Compound  Space group  System  Functional  Remark  Result  experiment
Ca3Zr3Sn2C2  P-4m2  -  PBEsol  -  lattice constant a 4.683 Å; lattice constant c 9.370 Å; density 5.295 g/cm³; mean distance to the nearest neighbour 2.500 Å; shortest distance from C to its first shell of neighbours 2.213 Å; longest distance from C to its first shell of neighbours 2.472 Å  -
RuCaO₃  I4/mcm, no. 140  -  HSE06  -  calculated band gap 0.00 eV  RuCaO3 (Pnma): band gap = 0 eV (a metal, no gap)
pyrochlore Hf₂La₂O₇  -  -  r2SCAN+D3(BJ)  -  volume 14.1 Å³/atom  -
Ni₄CoSi₁₀  C2/m, no. 12  -  PBEsol  -  shortest distance from Ni to its first shell of neighbours 2.313 Å; longest distance from Ni to its first shell of neighbours 2.351 Å  -
MnNi  R-3m, no. 166  -  PBEsol  doubtful  volume 10.4 Å³/atom  MnNi (P4/mmm): volume = 11.89 Å³/atom (diffraction)
Li₂N₂S₃O₃  C2, no. 5  -  LDA  -  shortest distance from Li to its first shell of neighbours 1.991 Å  -
CuNi₂Pt  P-6m2, no. 187  -  LDA  -  magnetic moment 0.33 μB/atom  -
FeSe  Fm-3m  -  rev-vdW-DF2  not the ground state  magnetic moment 1.43 μB/atom  -
Lu₂Ge₂O₅  P-3m1, no. 164  at 4 GPa  r2SCAN  -  electron effective mass 0.39 m_e  -
Zn₂HgMgS₄  P3m1, no. 156  P3m1 order with 30% unlike pairs  HSE06@PBE  -  calculated band gap 1.91 eV  -
CaSnCl4  P4/nmm  -  rev-vdW-DF2  -  density 3.245 g/cm³; mean distance to the nearest neighbour 2.750 Å; lattice constant a 5.329 Å; lattice constant c 10.83 Å; mean distance from the Sn site to its 5 nearest neighbours 2.734 Å  -
In₄TeSeS₂  -  sheet, -1% uniaxial strain in its plane, at right angles to a shortest lattice vector  GLLB-SC  -  calculated band gap 2.46 eV  -
TaRuSn₂O₆  Fm-3m, no. 225  -  r2SCAN  -  magnetic moment 0.10 μB/atom  -
PtMgSe2  C2/m  -  PBE  -  volume 21.7 Å³/atom  -
Li₂SeO₄  Cmcm, no. 63  -  MACE-MPA-0 (machine-learned potential)  -  lowest optical phonon at the zone centre (negative if imaginary) 84.53 cm⁻¹  -
K  Im-3m, no. 229  -  r2SCAN  -  density of states within about 0.2 eV of the Fermi level 0.702 states/eV per atom; mean Fermi velocity 8.991 10⁵ m/s; Drude plasma energy (mean over directions) 4.251 eV; resistivity times mean free path, ρλ (mean over directions) 22.85 10⁻¹⁶ Ω m²  plasma energy = 3.84 eV (300 K, extrapolated from infrared, Drude fit from infrared)
Sc2InAl2N5  R-3m  -3.6% biaxial strain in the (11-20) plane  PET-MAD-S 1.6 (machine-learned potential)  -  energy relative to the unstrained cell 44.88 meV/atom; mean in-plane stress, positive in tension -20.57 GPa  -
AlB₂N₂P  Cm, no. 8  -1% uniaxial strain along [001]  PBE+D3(BJ)  -  mean transverse strain -0.028 %  -
TaBiSr₂O₆  Pmm2, no. 25  -  WC  -  formation energy -2.63 eV/atom  -
GaInCu₂Te₄  I-4, no. 82  +3% uniaxial strain along [001]  PET-MAD-S 1.6+D3(BJ) (machine-learned potential)  -  volume 28.5 Å³/atom  -
GaInPSb  R3m, no. 160  -  PBE+D3(BJ)  -  formation energy -0.05 eV/atom  -
eta′-Sn₅Cu₆  -  -  PBEsol  -  shortest distance from Sn to its first shell of neighbours 2.623 Å; longest distance from Sn to its first shell of neighbours 2.847 Å  -
Li2Fe3TeO8  P63mc  at 4.5 GPa  r2SCAN  -  largest spin moment on one atom 4.025 μB  -
wurtzite AlP  P63mc  -  HSE06  -  calculated band gap 2.68 eV  AlP (F-43m): band gap = 2.52 eV